Simulation summary

Crystal & Space group & Method & V/N [Å³/atom] & measured \\
\hline
lithium tetrafluoroborate & Pnma & r2SCAN meta-GGA & 10 & LiBF4 (P3121): volume = 12.67 Å³/atom (200 K, diffraction) \\